## LuOs3B2 in P6/mmm, -1.6% biaxial strain in the (10-10) plane
DFT-PBE results
average volume per atom: 13 Å3/atom
observed: unstrained LuOs3B2 (P6/mmm): volume = 13.16 Å³/atom (diffraction)

## rutile SnO₂ in P4₂/mnm
DFT (LDA) results
average volume per atom: 12 Å3/atom
observed: volume = 11.92 Å³/atom (diffraction)

## Sn2GeSi5 in R3m, -1% biaxial strain in the (100) plane
DFT-PBE results
ΔE vs. the undeformed cell: 2.249 meV per atom
average of the two in-plane principal stresses (tension taken as positive): -1.499 GPa

## Mg₂AsBr in R-3m
DFT-PBE results
mass density: 3.618 g cm⁻³
average nearest-neighbor distance: 2.762 Å
unit-cell edge length a: 4.048 Å
lattice parameter c: 19.74 Å
mean distance d_avg of the 6 nearest atoms from the As site: 2.647 Å

## ZnIn4SnN6 in Cm
SevenNet-0 (machine-learned potential) results
average volume per atom: 15 Å3/atom

## Zn₂Sn₅O₇ in C2/m
DFT-r2SCAN results
average volume per atom: 16 Å3/atom

## Mg₂AgAu in Fm-3m
DFT-PBEsol results
density of states within about 0.2 eV of the Fermi energy: 0.266 states/eV per atom
average Fermi velocity: 12.77 10⁵ m/s
Hill shear modulus: 32.93 GPa
VRH Young's modulus: 87.44 GPa
elastic stiffness constant C11: 102.3 GPa
elastic stiffness constant C12: 75.55 GPa

## Zn₃SSeTe in P3m1, +3% biaxial strain in the (11-20) plane
DFT-PBE results
strain component in the direction normal to (11-20): -2.065 %

## W₃Nb in R-3m
DFT (LDA) results
density of states within about 0.4 eV of the Fermi energy: 1.078 states/eV per atom

## MnBi₂GeTe₅ in P3m1
DFT-r2SCAN results
total magnetic moment per atom: 0.6 μB/atom

## WMo₃S₈, atomically thin sheet, +0.8% biaxial strain in its plane
DFT (LDA) results
ΔE vs. the undeformed cell: 1.702 meV per atom
mean normal membrane stress (tension positive): 1.420 N/m

## MoSeTe, sheet, +2.4% biaxial strain in its plane
DFT (LDA) results
remark: doubtful
conduction band minimum below the vacuum level: 4.7 eV

## ZrSi₂O₆ in C222
DFT (LDA) results
calculated bandgap: 4.9 eV

## VTa₃S₁₀ in P4mm, at 4 GPa
revPBE results
total magnetic moment per atom: 0.0 μB/atom

## perovskite-type NbRbO₃ in Amm2
DFT-PBEsol results
Hill shear modulus: 51.32 GPa
VRH Young's modulus: 132.7 GPa
isotropic Poisson ratio (VRH): 0.293
polycrystalline P-wave velocity: 5.597 km s⁻¹
v_t (polycrystal): 3.029 km s⁻¹

## Ge3HfSn2O9 in P4mm
DFT (LDA) results
remark: doubtful: it includes the strain energy of another functional's geometry
ΔH_f: -1.9 eV/atom

## ZnO in Fm-3m, on the lattice of NiO
rigid-ion Morse (force field) results
Hill shear modulus: 107.3 GPa
VRH Young's modulus: 267.3 GPa
elastic stiffness constant C11: 293.6 GPa
elastic stiffness constant C12: 116.2 GPa
elastic stiffness constant C44: 121.8 GPa
isotropic Poisson ratio (VRH): 0.246
observed: unstrained ZnO (P63mc): shear modulus = 47 GPa, Young's modulus = 125 GPa (ceramic, approximate, extrapolated to zero porosity, ultrasonic velocity); unstrained ZnO (wurtzite, P63mc): Poisson's ratio = 0.356 (single crystal, average computed from measured stiffnesses)

## Ag₃BO₃ in R32, -1.2% uniaxial strain along [0001]
DFT (LDA) results
remark: doubtful: the average over energy may be far from the value at the Fermi level itself, and can even change the other way
density of states within about 0.2 eV of the Fermi energy: 0.226 states/eV per atom

## Zn₃V in Pm-3m
SevenNet-0 (machine-learned potential) results
incompressibility: 119 GPa

## Al₅GaN₃As₃ in P3m1
DFT (LDA) results
remark: doubtful: it includes the strain energy of another functional's geometry
ΔH_f: -0.7 eV/atom

## SnGeO₃ in C2/c
MACE-MPA-0 (machine-learned potential) results
ΔH_f: -1.6 eV/atom

## 2H-WSe₂ in P6₃/mmc
rev-vdW-DF2 results
harmonic mean of the directional hole effective masses: 0.869 m₀
Hill shear modulus: 35.67 GPa
VRH Young's modulus: 86.53 GPa
elastic stiffness constant C11: 189.1 GPa
elastic stiffness constant C12: 38.63 GPa
observed: WSe2 (P63/mmc): Young's modulus = 258.6 GPa (monolayer); WSe2 (monolayer, P63/mmc): hole mass = 0.45 m_e (monolayer, temperature dependence of Shubnikov-de Haas oscillation amplitude)

## Ag2ZnMnF7 in Imma
PBE+U results
maximum site-projected spin moment: 3.850 μB

## Cs2Ge2Br3I3 in Pmmm
PET-OMat-S (machine-learned potential) results
average volume per atom: 40 Å3/atom

## Sr2BrI3 in P3m1
DFT (LDA) results
remark: doubtful: it includes the strain energy of another functional's geometry
ΔH_f: -2.1 eV/atom

## Zn₂SeTe in P3m1
DFT-PBE results
conduction-band effective mass: 0.08 m₀

## TaLaO₂Se₂ in R-3m
DFT-PBEsol results
ΔH_f: -1.7 eV/atom

## SnCdTl₂Te₄ in I-42m
DFT-PBE results
average volume per atom: 35 Å3/atom
observed: volume = 32.02 Å³/atom (175 K, diffraction)

## AuCuO₂ in R-3m
DFT-PBE results
density of states within about 0.2 eV of the Fermi energy: 0.502 states/eV per atom
average Fermi velocity: 3.227 10⁵ m/s

## CdKSb in P4/nmm, +1% biaxial strain in the (001) plane
DFT-PBEsol results
ΔE vs. the undeformed cell: 0.830 meV per atom
average of the two in-plane principal stresses (tension taken as positive): 0.511 GPa

## Ga₂In₂Sb₃P in R3m
PET-OMAD-S (machine-learned potential) results
average volume per atom: 29 Å3/atom

## NbTaK₂O₆ in Pm, -1.5% biaxial strain in the (001) plane
DFT-PBE results
calculated bandgap: 1.6 eV
observed: unstrained KTa0.5Nb0.5O3 (alloy): band gap = 3.6 eV